Simulation summary

MgO (Fm-3m), (001) surface, 4.2 Å film
functional: HSEsol
calculated smallest direct gap: 4.724 eV
experimental value: bulk MgO (Fm-3m): band gap = 7.8 eV

α-quartz SiO2
functional: r2SCAN
calculated smallest direct gap: 6.753 eV
experimental value: SiO2 (P42/mnm): optical gap = 8.75 eV (single crystal, 290 K, optical absorption threshold)